Compound	Symmetry	Case	experiment	Theory	Remark	Result
Br6ScV	P-31m, #162	-	-	vdW-DF-cx	-	magnetic moment 0.25 Bohr magnetons per atom
O8TaV3	Cmmm, #65	(100) plane strained biaxially by +0.8%	-	DFT (PBEsol)	-	atomic volume 10.4 Å³ per atom
cubic inverse perovskite Ca3GeO	-	-	-	MACE-MPA-0 (machine-learned potential)	-	enthalpy of formation -1.63 eV/atom
C	Fd-3m	-	smallest direct gap = 7.12 eV (diamond, single crystal, 133 K, reflectance)	GW (G0W0 from LDA)	-	calculated direct band gap 7.377 eV
CaGa2	Imma, #74	-	-	DFT-LDA	-	DOS near EF (about ±0.2 eV) 0.318 states/eV per atom
cadmium hexafluorozirconate	R-3m, #166	-	-	SevenNet-l3i5 (machine-learned potential)	without LO-TO splitting	top zone-centre optical mode 594 1/cm
C2Ge2Si3Ta	Pm, #6	-	-	PET-OMat-S (machine-learned potential)	-	atomic volume 14.6 Å³ per atom
NbWO4	Cmmm	-	-	DFT (PBEsol)	-	DOS near EF (about ±0.2 eV) 0.488 states/eV per atom
antiperovskite Fe3NRh	Pm-3m, #221	(001) plane strained biaxially by -1%	unstrained Fe3NRh (Pm-3m): net moment = 1.66 μB/atom (from the saturation magnetisation)	DFT-LDA	-	magnetic moment 1.57 Bohr magnetons per atom
O6TeW	P4/mmm, #123	-	-	MACE-MPA-0 (machine-learned potential)	-	incompressibility 167 GPa
Hf2O8PbSi	I-4m2, #119	-	-	DFT (PBE)	without LO-TO splitting	top zone-centre optical mode 896 1/cm
N3VW2	P-6, #174	same cell size and shape as Ta2VN3	-	optB88-vdW	doubtful	magnetic moment 0.14 Bohr magnetons per atom
B2NiSm	P41, #76	-	-	DFT (PBE)	-	enthalpy of formation -0.32 eV/atom
GaInS3	R3c, #161	(0001) plane strained biaxially by -1.5%	-	SevenNet-l3i5+D3(BJ) (machine-learned potential)	-	lowest Γ-point phonon frequency excluding acoustic modes (imaginary reported as negative) 48.01 1/cm
Mg3Cd5	P3m1	+3% uniaxial strain along [1-100], other dimensions held	-	DFT (PBE)	-	DOS near EF (about ±0.2 eV) 0.357 states/eV per atom
ordered Sc0.5Ga0.5N	P3m1, #156	-	-	DFT (PBEsol)	-	εs 12.9
AlLa2O6Sc	P4/mmm, #123	-	-	LDA (VWN)	-	calculated direct band gap 2.931 eV
Bi2O6PbTi	R3, #146	(0001) plane strained biaxially by +2%	-	DFT (PBEsol)	-	electron effective mass 0.82 m₀
HfN4TiV2	P2/m, #10	(001) plane strained biaxially by +1%	-	DFT (PBEsol)	-	DOS near EF (about ±0.2 eV) 0.526 states/eV per atom; E(ε) − E(0) 3.029 meV per atom; mean in-plane stress (negative in compression) 5.183 GPa
CrLiNa3O4	P-1, #2	-	-	PBE+U	-	highest spin magnetic moment among all atomic sites 1.960 μ_B
4H-Si	P63/mmc	+2% biaxial strain in the (11-20) plane	unstrained Si (Fd-3m): electron mass = 0.26 mₑ (a conductivity mass)	DFT (PBE)	-	electron effective mass 0.33 m₀
RuNi3GeSi3	Pm	-	-	DFT (PBEsol)	-	atomic volume 12.5 Å³ per atom
C3Si3Sn2Zr2	P3m1, #156	-	-	rev-vdW-DF2	-	calculated band-gap energy 0.00 eV
Hf3Se8V	-	2D sheet, strained -0.8% along both in-plane axes	-	DFT (PBEsol)	doubtful	E(ε) − E(0) 1.230 meV per atom; average in-plane stress (tensile positive) -0.674 N/m
AlB2N3	Amm2, #38	under 3 GPa pressure	-	PBE+D3(BJ)	-	longest N–X distance (X = first-shell neighbor) 1.648 Å; dilatation ΔV/V -7.638 %
hafnium trichloride	R-3, #148	-	-	rSCAN	-	density of states at the Fermi energy 0.763 states/eV per atom
lithium peroxide	P42/mmc, #131	-	LiO (P63/mmc): volume = 8.37 Å³/atom (diffraction)	DFT (PBEsol)	-	atomic volume 10.4 Å³ per atom
HfPbS3	Pnma, #62	-0.5% uniaxial strain parallel to [010]	-	GLLB-SC	-	calculated direct band gap 2.603 eV
Al2AsGa2P3	Pm, #6	+1.6% [100] uniaxial strain, lateral dimensions fixed	-	r2SCAN+D4	-	electron effective mass 0.27 m₀
ordered Si0.5Ge0.5	P63/mmc, #194	-	-	GFN1-xTB (tight binding)	-	DOS near EF (about ±0.2 eV) 0.461 states/eV per atom; Fermi-surface average of vF 6.457 10⁵ m/s; Voigt–Reuss–Hill shear modulus 35.15 GPa; Young's modulus (Voigt–Reuss–Hill average) 94.84 GPa; relative energy vs. the Imm2 polymorph 380.3 meV per atom; Poisson's ratio νH in the Hill approximation 0.349
Cl2CsIn	Cmcm, #63	shear strain of +3% between the [100] and [001] directions	-	DFT (PBE)	-	E(ε) − E(0) 0.129 meV per atom; σ_shear 0.034 GPa
ordered Hf0.5Zr0.5O2	P4/mmm, #123	-	-	MACE-MPA-0 (machine-learned potential)	-	enthalpy of formation -3.55 eV/atom